{"compound": "alpha-KLuW2O8", "experiment": "volume = 12.85 Å³/atom (293 K, diffraction)", "method": "DFT-r2SCAN", "average volume per atom [Å3/atom]": 12.9}
{"compound": "cubic Ta2ReAl", "space_group": "#225", "method": "DFT-r2SCAN", "average volume per atom [Å3/atom]": 16.3}
{"compound": "V6OsSi", "space_group": "Pm-3", "method": "DFT-r2SCAN", "average volume per atom [Å3/atom]": 13.1}
{"compound": "TlCu2S2", "space_group": "I4/mmm", "experiment": "volume = 19.09 Å³/atom (diffraction)", "method": "DFT-r2SCAN", "average volume per atom [Å3/atom]": 19.2}
{"compound": "monoclinic Tl2Sn2S5", "space_group": "#15", "experiment": "volume = 25.97 Å³/atom (diffraction)", "method": "DFT-PBE", "average volume per atom [Å3/atom]": 27.8}
{"compound": "alpha-SnO", "space_group": "#129", "experiment": "volume = 18.13 Å³/atom (296 K, diffraction)", "method": "rev-vdW-DF2", "average volume per atom [Å3/atom]": 18.0}
{"compound": "triclinic Cu8B24S13", "space_group": "#1", "method": "r²SCANh", "average volume per atom [Å3/atom]": 12.5}
{"compound": "Li2CoSn", "space_group": "F-43m", "method": "DFT-PBE", "average volume per atom [Å3/atom]": 14.6}
{"compound": "orthorhombic BaSiN2", "space_group": "#23", "experiment": "BaSiN2 (Cmce): volume = 15.09 Å³/atom (150 K, diffraction)", "method": "DFT-HSE06", "average volume per atom [Å3/atom]": 18.8}
{"compound": "tetragonal CdGa2S4", "space_group": "#112", "experiment": "CdGa2S4 (I-4): volume = 22.37 Å³/atom (diffraction)", "method": "DFT-r2SCAN", "average volume per atom [Å3/atom]": 22.4}
{"compound": "tetragonal NiHfTe", "space_group": "#129", "method": "DFT-PBE", "average volume per atom [Å3/atom]": 21.4}
{"compound": "trigonal Tl2PtF6", "space_group": "#164", "method": "DFT-r2SCAN", "average volume per atom [Å3/atom]": 16.3}
{"compound": "triclinic Ca3Al2Ir2O12", "space_group": "#1", "method": "r²SCAN+rVV10", "average volume per atom [Å3/atom]": 10.9}
{"compound": "tetragonal CsRbB11C", "space_group": "#99", "method": "DFT-r2SCAN", "average volume per atom [Å3/atom]": 11.1}
{"compound": "tetragonal Tl2NiMnBr6", "space_group": "#127", "method": "r²SCAN+U+rVV10", "average volume per atom [Å3/atom]": 27.4}
{"compound": "monoclinic RbCrCl3", "space_group": "#14", "method": "r²SCAN+rVV10", "average volume per atom [Å3/atom]": 25.6}